Simulation summary

With GGA-PBEsol, we obtain for wurtzite-derived Mg2PN3 (biaxially strained by +2.4% in the (100) plane) a volume of 11.2 A^3/atom. Experiment gives unstrained Mg2PN3 (Cmc21) a volume of 10.87 Å³/atom (diffraction).
Calculations on AgCo3Al4 (P4/mmm) with LDA yield a DOS near E_F (about ±0.2 eV) of 0.490 states/eV per atom.
With GGA-PBEsol, we obtain for MgInSnP (P4mm) a density of 4.844 g/cc, a mean NN distance of 2.649 angstrom, a lattice constant a of 3.669 angstrom, a lattice parameter c of 7.354 angstrom and a mean bond length between the P site and its 12 nearest neighbours of 3.284 angstrom.
With GGA-PBEsol, we obtain for La4SnSe3 (I4/mmm) (-1.5% [110] uniaxial strain) a volume of 28.9 A^3/atom.
Calculations on Ru2CoAl (P4/mmm) with rSCAN yield a magnetic moment of 0.70 μB/atom.
With r²SCAN, we obtain for CaCo2Ga2 (I4/mmm) (on the lattice of CaCo2Si2) a DOS near E_F (about ±0.2 eV) of 0.576 states/eV per atom.
With r²SCAN, we obtain for CuNbO3 (P21/c) (biaxially strained by +1.6% in the (100) plane) a lowest photon energy hν with α ≥ 10 μm⁻¹ of 1.498 eV, a 589 nm refractive index of 2.991, a 193 nm refractive index of 2.015 and an absorption index k at 193 nm of 1.458.
With GGA-PBEsol, we obtain for CuAsSe4 (C2/m) a volume of 19.3 A^3/atom.
With HSE, we obtain for ZrNbSi2Sb2 (P4mm) (on the lattice of ZrNbSi2As2) a calculated band gap of 0.00 eV.
With HSE, we obtain for Na4BaAs2 (R-3m) (+2% biaxial strain in the (10-10) plane) a calculated band gap of 1.07 eV.
With optB86b-vdW, we obtain for tungsten diboride (R-3m) a ΔE_f of -0.35 eV per atom.
Calculations on Sr2NiReO6 (Fm-3m) with LAK yield a magnetic moment of 0.30 μB/atom.
With SevenNet-l3i5 (machine-learned potential), we obtain for vacancy-ordered double perovskite Rb2SeBr6 (+1.2% [111] uniaxial strain) an energy difference ΔE with respect to the unstrained lattice of 0.208 meV/atom and an axial stress under uniaxial loading (tensile positive) of 0.155 GPa.
Calculations on PbTiAs2O8 (C2/m) (keeping the BaTiAs2O8 lattice) with TASK yield a calculated band gap of 3.47 eV.
With r²SCAN, we obtain for TiCrN (P4/nmm) a DOS near E_F (about ±0.2 eV) of 0.574 states/eV per atom, a G_VRH of 167.7 GPa, an E_Hill of 418.4 GPa, an elastic constant C11 of 515.8 GPa, an elastic constant C12 of 151.7 GPa and an elastic constant C13 of 164.4 GPa.
With HSE, we obtain for SnGe2STe2 (P-3m1) (under 3 GPa pressure) a calculated band gap of 0.00 eV.